Calculated properties

Task: estimate the DFT (PBE) result for a 2D form of GeS (germanium monosulfide) (on the lattice of GeSe).
Answer: electron affinity 3.5 eV

Task: estimate the DFT (PBE) result for Fe$_{2}$Pt$_{2}$Pd$_{3}$ in I4/mmm, #139 (remark: doubtful).
Answer: electronic DOS in a window of about ±0.2 eV centered on the Fermi energy 1.314 states/eV per atom

Task: estimate the PET-OMat-S (machine-learned potential) result for FeCoPdNi in Pmmm, #47 (+3.6% shear strain between [001] and [100]).
Answer: energy relative to the unstrained structure 5.620 meV atom⁻¹ and shear stress σ$_{s}$ 4.076 GPa

Task: estimate the PET-OMat-S (machine-learned potential) result for RhCo$_{2}$CuAl$_{2}$ in P-4m2, #115 (remark: without LO-TO splitting).
Answer: highest optical phonon frequency at Γ 380 cm^-1

Task: estimate the DFT (PBEsol) result for InAlCuO$_{4}$ in R3m, #160.
Answer: electronic DOS in a window of about ±0.2 eV centered on the Fermi energy 0.412 states/eV per atom, electron spin polarization in an energy window around E$_{F}$ -80.96 % and largest single-site spin moment (m$_{max}$) 0.606 μ_B

Q: What does DFT (PBE) give for GaAlN2 in P3m1 (+2.4% biaxial strain in the (0001) plane)?
A: The lattice parameter a is 3.242 Å, the c-axis lattice parameter is 15.38 Å, the density is 4.438 g/cm3, the average distance from each atom to its closest neighbor is 1.939 Å, the distance from gallium to the closest atom in its first coordination shell is 1.972 Å and the distance from gallium to the furthest atom in its first coordination sphere is 1.987 Å.

Task: estimate the DFT (PBE) result for YScN$_{2}$ in P3m1, #156.
Answer: theoretical energy gap 0.0 eV

Task: estimate the SevenNet-l3i5 (machine-learned potential) result for TeMoO$_{6}$ in P4mm, #99.
Answer: G$_{H}$ 100.0 GPa, E$_{VRH}$ 243.8 GPa, elastic modulus C$_{11}$ 293.0 GPa, elastic modulus C$_{12}$ 166.4 GPa, elastic modulus C$_{13}$ 20.02 GPa and elastic modulus C$_{33}$ 315.5 GPa

Task: estimate the DFT (r2SCAN) result for Al6PAs3Sb2 in P3m1 (at 6 GPa).
Answer: hole conductivity effective mass (directional harmonic mean) 0.296 m_0

Task: estimate the PBE0+D3(BJ)-ATM result for BaSrCa$_{2}$Ti$_{4}$O$_{12}$ in I4/mmm, #139 (+3% biaxial strain in the (001) plane, other dimensions held).
Answer: theoretical minimum vertical band gap 3.924 eV

Q: What does DFT (PBEsol) give for Sn$_{2}$V$_{4}$C$_{3}$Ge$_{3}$ in P3m1, #156 (remark: doubtful: it includes the strain energy of another functional's geometry)?
A: The E$_{form}$ is 0.6 eV/atom.

Q: What does PET-MAD-S 1.6+D3(BJ) (machine-learned potential) give for CdTeMoO$_{6}$ in P-42$_{1}$m, #113 (-1% biaxial strain in the (001) plane)?
A: The mean atomic volume is 14 A^3/atom.
As measured, unstrained CdTeMoO6 (P-421m) has a volume of 14.05 Å³/atom (diffraction).

Task: estimate the PET-MAD-S 1.6 (machine-learned potential) result for TiMo$_{2}$SnSe$_{8}$ in C2/m, #12 (-2% uniaxial strain along [001]).
Answer: mean atomic volume 23 A^3/atom

Task: estimate the PET-OMat-S (machine-learned potential) result for Hf2ZrNbO8 in Amm2 (-0.75% uniaxial strain along [100]).
Answer: energy relative to the unstrained structure 0.478 meV atom⁻¹ and σ (uniaxial, tension positive) -1.767 GPa

Task: estimate the SevenNet-l3i5 (machine-learned potential) result for cassiterite (stannic oxide) (+1% biaxial strain in the (001) plane).
Answer: min. optical phonon freq. at Γ (imag. as negative) 120.4 cm^-1

Q: What does DFT (PBEsol) give for HfN (hafnium mononitride) in Fm-3m, #225 (on the lattice of InN)?
A: The electronic DOS in a window of about ±0.2 eV centered on the Fermi energy is 0.339 states/eV per atom, the avg. Fermi velocity v$_{F}$ is 10.02 10⁵ m/s, the G$_{H}$ is 125.1 GPa, the E$_{VRH}$ is 305.0 GPa, the elastic modulus C$_{11}$ is 388.6 GPa and the elastic modulus C$_{12}$ is 76.75 GPa.
When unstrained HfN (Fm-3m) is measured, the shear modulus is 141 GPa (isotropic average), the Young's modulus is 420 GPa (ceramic, 298 K, 5% porosity), the C11 is 679 GPa (295 K, neutron scattering) and the C12 is 119 GPa (295 K, neutron scattering).